DFT results

Within G₀W₀@r2SCAN (with r2SCAN's spin-orbit coupling added), monoclinic NaLiBiSbSe4 (space group No. 10) is found to have a theoretical least direct gap by G0W0 with spin-orbit coupling of 1.30 eV and a theoretical excess of the least direct gap over the band gap by G0W0 with spin-orbit coupling of 0.08 eV.
Within r2SCAN meta-GGA, MnIrB2 (space group Amm2) is found to have a volume of 9.6 Å³/atom.
hexagonal Rh2PtGeBi2 (space group No. 194) was studied in r2SCAN+rVV10, where its net moment equals 0.00 μB/atom.
In the lab, MoO3 (Pnma) shows a band gap of 3.2 eV (orthorhombic alpha-MoO3). molybdite (molybdenum(VI) oxide) was studied in HSE06+D3, where its theoretical band gap equals 3.44 eV.
monoclinic CdBeSe2 (space group No. 9) was studied in HSE06 hybrid DFT, where its theoretical band gap equals 2.85 eV.
Within r2SCAN meta-GGA, monoclinic ZnSc3Ga3O10 (space group No. 10) is found to have a volume of 11.1 Å³/atom.
Within r2SCAN+rVV10, Cs2Pt(TeO3)Cl2 (space group P-1) is found to have a net moment of 0.00 μB/atom.
Within r2SCAN meta-GGA, monoclinic TlTi4V2O4N4 (space group No. 4) is found to have a theoretical band gap of 0.00 eV.
The (103) surface of Tb2TeS2 (space group Immm) was studied in r2SCAN meta-GGA, where its surface energy equals 0.53 J/m2.
the orthorhombic ScW3B4 (104) surface (space group No. 38) was studied in r2SCAN meta-GGA, where its surface energy equals 3.27 J/m2.
KGaTi2O6 (space group C2/c) was studied in r2SCAN+rVV10, where its density equals 3.88 g/cm³ and its cohesive energy equals 5.97 eV/atom.
the orthorhombic molybdenum monoboride (001) surface (space group No. 62) was studied in r2SCAN meta-GGA, where its work function equals 4.05 eV.
tetragonal SrCe(AsO4)2 (space group No. 119) was studied in r2SCAN meta-GGA, where its net moment equals 0.00 μB/atom.
HfV4O12 (space group R3c) (elements: metals) was studied in HSE06 hybrid DFT, where its energy of the cheapest swap of two unlike atoms equals -0.27 eV.
The (100) surface of MoNi3 (space group Pmmn) (no spin) was studied in r2SCAN meta-GGA, where its work function equals 5.07 eV.
hexagonal CsCo3O6 (space group No. 193) was studied in r2SCAN meta-GGA, where its volume equals 14.4 Å³/atom.